MgCdSSe [P63mc] by SCAN -> mean atomic volume 25 Å³ per atom
CuI2Rb3 [Immm], (001) biaxial strain, ε = +1% by MACE-MPA-0 (machine-learned potential) -> mean atomic volume 49 Å³ per atom
NiAs-type magnesium telluride [P63/mmc] by rev-vdW-DF2 -> mean atomic volume 27 Å³ per atom [experimental value: MgTe (P63mc): volume = 32.42 Å³/atom (diffraction)]
KRb3Pd2O4 [Cm] by SevenNet-l3i5+D3(BJ) (machine-learned potential) -> mean atomic volume 18 Å³ per atom